First-principles data

We ran HSE06 on Be substituting for Mg in Mg2HgZnSe4 (I-42m) (1 in 8) and found that its calculated widest band gap in the vicinity of the Fermi level is 2.130 eV and its calculated energy separation between the highest filled and lowest empty states is 2.130 eV.
We ran HSEsol on an isolated sheet of CaPb2O2Cl2 and found that its calculated widest band gap in the vicinity of the Fermi level is 4.107 eV and its calculated energy separation between the highest filled and lowest empty states is 4.107 eV.
When rubidium substituting for strontium in cubic perovskite strontium metasilicate (1 out of 8) is calculated with HSE06, the calculated widest band gap in the vicinity of the Fermi level is 4.491 eV and the calculated energy separation between the highest filled and lowest empty states is 0.000 eV.
We ran PBE0 on lead substituting for thallium in Na2YTlBr6 (R3, no. 146) (1 out of 4) and found that its calculated widest band gap in the vicinity of the Fermi level is 2.868 eV, its calculated energy separation between the highest filled and lowest empty states is 2.520 eV, its total spin magnetic moment of the cell is 1 Bohr magnetons and its largest atomic spin magnetic moment is 0.340 Bohr magnetons.
When Cd5HgSeTe5 (P3m1, no. 156) is calculated with DD-RSH-CAM, the calculated widest band gap in the vicinity of the Fermi level is 1.122 eV and the calculated energy separation between the highest filled and lowest empty states is 1.122 eV.
In experiments on undoped Ba3Y4O9 (R3), the band gap is 5.59 eV (powder, diffuse reflectance). We ran r2SCAN on europium substituting for yttrium (site 2 of 4) in Ba3Y4O9 (R3, no. 146) (1 out of 8) and found that its calculated widest band gap in the vicinity of the Fermi level is 3.035 eV and its calculated energy separation between the highest filled and lowest empty states is 0.000 eV.
In the lab, undoped MgSiAs2 (I-42d) shows a band gap of 1.83 eV. When tin substituting for arsenic in chalcopyrite magnesium silicon arsenide (12.5% Sn substitution) is calculated with HSE06, the calculated widest band gap in the vicinity of the Fermi level is 0.585 eV, the calculated energy separation between the highest filled and lowest empty states is 0.585 eV, the total spin magnetic moment of the cell is 1 Bohr magnetons and the largest atomic spin magnetic moment is 0.208 Bohr magnetons.
We ran DSH on Mg substituting for Bi in HBiSe2O6 (Cmc21) (1 in 4) and found that its calculated widest band gap in the vicinity of the Fermi level is 3.768 eV, its calculated energy separation between the highest filled and lowest empty states is 1.974 eV, its total spin magnetic moment of the cell is 1 Bohr magnetons and its largest atomic spin magnetic moment is 0.273 Bohr magnetons.